Simulation summary

r²SCAN run on orthorhombic BaO2Sn [Pma2, No. 28] (remark: doubtful: it includes the strain energy of another functional's geometry) finished: formation enthalpy = -2.1 eV/atom
rev-vdW-DF2 run on hexagonal BN, -1.6% uniaxial strain along [11-20] finished: atomic volume = 9 Å³/atom; vs lab value: unstrained BN (P63/mmc): volume = 9.04 Å³/atom (diffraction)
PET-OMat-S (machine-learned potential) run on rhombohedral AlN2Y [R-3m, No. 166] finished: atomic volume = 12 Å³/atom
PET-OMAD-S (machine-learned potential) run on orthorhombic Ge2TaZr [Pmm2, No. 25], -1.6% uniaxial strain along [010] finished: atomic volume = 18 Å³/atom